- BeCd₆SeTe₆ (#160): r2SCAN meta-GGA theoretical density 5.538 g/cm^3, mean nearest-neighbour (NN) spacing 2.729 Å, length of lattice vector a 4.513 Å, lattice parameter c 77.92 Å, average nearest-neighbor distance at the 4-coordinate Be site 2.595 Å
- GeSi3 (P3m1), -2.4% biaxial strain in the (0001) plane: mBEEF energy difference ΔE with respect to the unstrained lattice 20.08 meV/atom, average in-plane stress (σxx + σyy)/2 (tensile > 0) -6.640 GPa
- Cs₂Li₃H₅ (#12): r2SCAN meta-GGA minimum optical phonon frequency ω_min at the Γ point (imaginary modes negative) -113.2 cm⁻¹, orientationally averaged electronic relative permittivity εr,∞ 3.191, n_avg (long-wavelength limit, mean over directions) 1.786
- Zn2HgSe2Te (Cm), +2.25% shear strain between [100] and [010]: DFT (PBEsol) minimum optical phonon frequency ω_min at the Γ point (imaginary modes negative) 21.16 cm⁻¹
- Sr₂CaSnTe₂Se₂ (#10): rSCAN (remark: doubtful: it includes the strain energy of another functional's geometry) excess enthalpy over a mechanical mixture of P2/m Sr₂CaSnTe₄ and P2/m Sr₂CaSnSe₄ 48.67 meV/atom
- Sc₂CuGa₃ (#156): SOGGA mean atomic volume 16.7 Å^3/atom
- Na2RbPS4 (I-42m): DFT-LDA orientationally averaged electronic relative permittivity εr,∞ 3.702, n_avg (long-wavelength limit, mean over directions) 1.924, optical anisotropy Δn (ne − no) 0.013
- MoPd₄ (#166), +1.5% biaxial strain in the (0001) plane: SevenNet-0 (machine-learned potential) energy difference ΔE with respect to the unstrained lattice 6.195 meV/atom, average in-plane stress (σxx + σyy)/2 (tensile > 0) 4.112 GPa
- Ag2HgGeSe2Te2 (Fmm2), +3% uniaxial strain along [100]: DFT (PBEsol) (remark: without LO-TO splitting) highest Γ-point phonon frequency 231 cm⁻¹
- CaRhNiSi₂ (#119), +1.2% uniaxial strain along [110]: HSE06 hybrid DFT computed band gap 0.00 eV
- W₂IrRh (#65): SCAN (remark: doubtful: it includes the strain energy of another functional's geometry) formation enthalpy -0.25 eV per atom
- Pt2ZrTiS4Se4 (C2/m): HISS computed band gap 1.06 eV
- TlHSnF6 (P1): DFT (PBEsol) εs 9.9
- PbGe₂Te₃ (#8), +2% biaxial strain in the (001) plane, other dimensions held: r2SCAN meta-GGA minimum optical phonon frequency ω_min at the Γ point (imaginary modes negative) 46.56 cm⁻¹
- CrGa (#63): DFT (PBEsol) mean atomic volume 12.8 Å^3/atom; vs measured: CrGa (R-3m): volume = 13.78 Å³/atom (diffraction)
- CsRb₃Co₂O₄ (#38): r2SCAN meta-GGA formation enthalpy -1.30 eV per atom